Calculated properties

DD-r2SCANH with spin-orbit coupling predicts that stannite CuZn₂GaSe₄ [I4̄2m] has a calculated band gap of 1.91 eV.

Experimentally, YCu3Se3 (trigonal, P-3) has a band gap of 0.88 eV (thermal gap from conductivity). DFT-r2SCAN predicts that YCu3Se3 [R-3] has a calculated band gap of 1.37 eV.

In the lab, ZnGa2GeN4 (alloy, P63mc) shows a band gap of 3.02 eV. DFT-HSE06 predicts that ZnGa₂GeN₄ [Pmn2₁] has a calculated smallest valence-to-conduction band separation at the same k-point of 3.24 eV, a calculated E_g (with SOC) of 3.24 eV, a calculated density of 6.09 g/cc and an energy relative to competing phases of -1 meV/atom.

r2SCAN+rVV10 predicts that Te4O9 [R-3] has a lattice contribution to the thermal conductivity along a at 300 K (Boltzmann transport, r2SCAN functional) of 3.67 W/m-K, a κ_lat,b (300 K, BTE, r2SCAN) of 3.67 W/m-K, a κ_ph ∥ c (300 K, BTE, r2SCAN) of 1.28 W/m-K, a mean free path above which phonons carry half of the heat at 300 K (Boltzmann transport, r²SCAN) of 37.6 nm, an isotopically pure average lattice thermal conductivity at 300 K (r2SCAN, BTE) of 2.89 W/m-K and a fractional four-phonon contribution to the inverse lifetime of heat-carrying phonons at 300 K from Boltzmann transport theory at the r2SCAN level of 9.0 %.

r2SCAN+U gives CuMnPO₄ [Cmcm] a calculated density of 4.66 g/cc and an energy relative to competing phases of 44 meV/atom.

perturbation theory (r2SCAN) predicts that cubic AgIn₅S₈ has an ε_∞ (AMSET input) of 7.1.

r2SCAN+rVV10 predicts that Ti₅Bi [P6̄2m] has an average volume per atom of 18.2 Å³ per atom.

r2SCAN+rVV10 gives BaP₂ [P2₁/c] a calculated density of 4.14 g/cc, an energy relative to competing phases of -5 meV/atom and an E_coh of 4.12 eV per atom.

DFT-r2SCAN predicts that PdCu₅Al₂ [P4/mmm] has a calculated band gap of 0.00 eV.

Boltzmann equation in r2SCAN+D4 gives Si₂Se [Cmcm] an off-diagonal share of the lattice thermal conductivity at 300 K from r2SCAN Boltzmann transport of 0.31 % and a mean fractional phonon linewidth ⟨Γ/ω⟩ at T = 300 K from vdW-corrected r²SCAN of 0.6 %.

Eliashberg theory (on r2SCAN's linear response, with PBEsol's spin-orbit correction) gives Na₄Sn [I4/m] a r2SCAN electronic specific heat coefficient γ, including any spin-orbit correction of 2.43 mJ/(mol K²), a superconducting transition temperature from anisotropic Eliashberg theory in r2SCAN, including any correction for spin-orbit coupling of 0.0 K, an EPC constant λ (r2SCAN, SOC-corrected where applicable) of 0.12, a r2SCAN superconducting transition temperature from isotropic Eliashberg theory including any spin-orbit correction of 0.0 K, a λ⟨ω²⟩ of 24.8 meV² and a r2SCAN logarithmically averaged phonon energy ħω_log, with the spin-orbit coupling correction if any of 10.1 meV.

DFT-r2SCAN gives a Zr₅Si₃(001) slab [I4/mcm] a surface formation energy of 1.80 J m⁻².